{"formula": "CGaHf3", "sg": "Pm-3m, #221", "xc": "DFT-LDA", "remark": "without LO-TO splitting", "highest-frequency Γ mode without LO–TO splitting [cm^-1]": 649}
{"formula": "IrMoO6Ru", "sg": "P3m1, #156", "case": "(0001) in-plane biaxial strain of -3.6%", "xc": "HSE06 hybrid DFT", "remark": "doubtful", "computed bandgap energy [eV]": 0.51}
{"formula": "Nb2O6Sr", "sg": "P-31m, #162", "case": "(0001) in-plane biaxial strain of -0.8%", "experiment": "unstrained Nb2O6Sr (P21/c): band gap = 4.18 eV (powder, UV-vis diffuse reflectance absorption edge)", "xc": "HSE06 hybrid DFT", "computed bandgap energy [eV]": 5.43}
{"formula": "Mg2P2Zn", "sg": "Ibam, #72", "xc": "vdW-DF2", "remark": "doubtful: the gap is so narrow that the bands may be crossed or inverted", "computed bandgap energy [eV]": 0.11}
{"formula": "Bi4SSe7", "sg": "Cm, #8", "case": "-2.4% [010] uniaxial strain, lateral dimensions fixed", "xc": "r²SCAN+D3(BJ)", "computed smallest direct gap [eV]": 1.009}
{"formula": "AgF3Mn", "sg": "Pm-3m, #221", "case": "in the AgZnF3 lattice", "xc": "DFT (PBEsol)", "net spin moment [Bohr magnetons per atom]": 0.95}
{"formula": "Ag2CdGa2S8Zn3", "sg": "P1, #1", "case": "at 4 GPa", "xc": "HSE06 hybrid DFT", "maximum first-shell bond length around silver [angstrom]": 2.524, "ΔV/V0 [%]": -5.007}
{"formula": "H2IRb", "sg": "Pmmn, #59", "xc": "DFT-LDA", "effective mass of electrons [m_e]": 0.49}
{"formula": "AlGa4InP6", "sg": "Pmm2, #25", "xc": "HSE06 hybrid DFT", "computed bandgap energy [eV]": 2.24}
{"formula": "AgAu4Pd", "sg": "F-43m, #216", "xc": "HSE06 hybrid DFT", "computed bandgap energy [eV]": 0.00}
{"formula": "Pb4Ge7C5", "sg": "Pm", "xc": "DFT (PBEsol)", "D(E) averaged from about 0.4 eV below to about 0.4 eV above EF [states/eV per atom]": 0.283}
{"formula": "Co2Cu2Nb3", "sg": "I4/mmm, #139", "case": "at 3 GPa", "xc": "r2SCAN meta-GGA", "lattice parameter along the a axis [angstrom]": 3.170, "lattice parameter c [angstrom]": 19.49, "crystal density [g/cm3]": 8.881, "nearest-neighbor distance averaged over all atoms [angstrom]": 2.549, "⟨d⟩ from the Nb site to its 14 NNs [angstrom]": 2.856}
{"formula": "Al2Mg3O8Si", "sg": "Cm, #8", "xc": "r2SCAN meta-GGA", "lattice parameter along the a axis [angstrom]": 16.62, "lattice constant b [angstrom]": 3.014, "lattice parameter c [angstrom]": 5.545, "crystal density [g/cm3]": 3.397, "nearest-neighbor distance averaged over all atoms [angstrom]": 1.840, "angle β between the conventional lattice vectors a and c [°]": 95.42}
{"formula": "Al3HfNiPt2Zr2", "sg": "Imm2, #44", "xc": "r2SCAN meta-GGA", "volume [Å^3/atom]": 17.0}
{"formula": "Be2Mg3Se2Te3", "sg": "R3m, #160", "case": "(0001) in-plane biaxial strain of -2%", "xc": "r2SCAN meta-GGA", "volume [Å^3/atom]": 25.6}
{"formula": "Cu5O8", "sg": "F-43m, #216", "xc": "r²SCAN+rVV10", "remark": "doubtful", "net spin moment [Bohr magnetons per atom]": 0.38}